formula  symmetry  system  functional  atomic volume [Å^3/atom]  experimental value
Zr2Nb4C3  No. 164  -  r²SCAN  15.2  -
CdBe3S2Se2  P3m1  at 8 GPa  SevenNet-l3i5+D3(BJ) (machine-learned potential)  16.0  -
Zr3NbC4  No. 166  (0001)-plane biaxial strain: +2%  r²SCAN  12.9  -
CdCuO2  P4/mmm  -  SevenNet-l3i5 (machine-learned potential)  11.8  -
BiF3  No. 194  -  DFT-LDA  12.6  BiF3 (Fm-3m): volume = 12.10 Å³/atom (295 K, diffraction)
Ba2YTi3O8  No. 123  -  GGA-PBE  13.1  -
HgCr2S4  Fd-3m  -  GGA-PBEsol  18.8  -
Nb2O5  No. 55  uniaxial strain ∥ [010]: +0.5%  GGA-PBEsol  17.3  unstrained Nb2O5 (C2/c): volume = 11.91 Å³/atom (diffraction)